DFT results

PET-OMat-S (machine-learned potential) gives Sn₆Al₂PN in C2/m, no. 12 a lowest optical phonon at the zone centre (negative if imaginary) of -174.3 cm⁻¹.

HISS gives C10H6Ga2F4N4 in C2/m (+3% uniaxial strain along [001], other dimensions held) a calculated band gap of 5.4 eV.

When C5H5N3O (P-1) at ambient pressure is measured, the volume is 9.62 Å³/atom (122 K, diffraction). rVV10 predicts that C5H5N3O in P-1 (at 8 GPa) has a volume of 7 Å³ per atom.

DFT (r2SCAN) predicts that Ba2NiGe2O7 in P-421m has a net moment of 0.2 μB per atom.

PET-OMat-S (machine-learned potential) gives CsCdCoH₆ in P312, no. 149 (at p = 9 GPa) a volume of 11 Å³ per atom.

evGW0@r2SCAN gives ordered SnTe₀.₂₅S₁.₇₅ in P3m1, no. 156 ((0001) plane strained biaxially by -1.5%) a calculated band gap of 1.6 eV.

DFT-LDA predicts that CoAl₆Ge₂ in P6̄, no. 174 (-4.5% [112̄0] uniaxial strain) has a density of states within about 0.2 eV of the Fermi level of 0.377 states/eV per atom.

PET-OMat-S (machine-learned potential) predicts that NaGaTe₂ in P4̄m2, no. 115 ((001) plane strained biaxially by -0.5%) has a volume of 35 Å³ per atom.

PBEsol+DMFT predicts that La₅Nb₂O₁₂ in C2/m, no. 12 (+0.75% [100] uniaxial strain) has a largest lasting moment of a d shell in the paramagnet of 0.208 μB, a largest instantaneous moment of a d shell of 1.413 μB and a mass enhancement of the quasiparticles of 1.346.

r2SCAN+D3(BJ) gives C₁₅H₇Cl₂N₄O₂ in P2₁/c, no. 14 a hole mass (harmonic mean over directions) of 1.194 m_e.

DFT (r2SCAN) gives CuZrN2 in P3m1 an elastic Debye temperature of 480.8 K.

DFT (PBEsol) predicts that Ni₁₂AlAs₃ in P4/mmm, no. 123 has an elastic constant C33 of 296.5 GPa, an elastic constant C44 of 100.0 GPa, a Poisson's ratio (Hill average) of 0.321, a longitudinal speed of sound in a polycrystal of 5.996 km/s, a transverse speed of sound in a polycrystal of 3.078 km/s and an elastic Debye temperature of 461.2 K.

SCC-DFTB+LJ (tight binding) gives n-butane (C₄H₁₀) (-3.6% equibiaxial strain in (001), other strain components zero) (remark: doubtful) a hole mass (harmonic mean over directions) of 4.147 m_e.

DFT-LDA gives ε-dititanium nitride (+4.5% shear, axes [110] and [001]) a density of states within about 0.2 eV of the Fermi level of 0.475 states/eV per atom, an energy relative to the unstrained cell of 11.42 meV/atom and a shear stress of 6.891 GPa.

When unstrained BaZrO3 (Pm-3m) is measured, the electronic permittivity is 4. DFT-LDA gives cubic perovskite barium zirconium oxide ((110) plane strained biaxially by -1%) a mean electronic relative permittivity of 4.923 and a long-wavelength refractive index (mean over directions) of 2.219.

r2SCAN+SOC predicts that CuNb₂Sb₃ in P4̄m2, no. 115 has a volume of 20 Å³ per atom.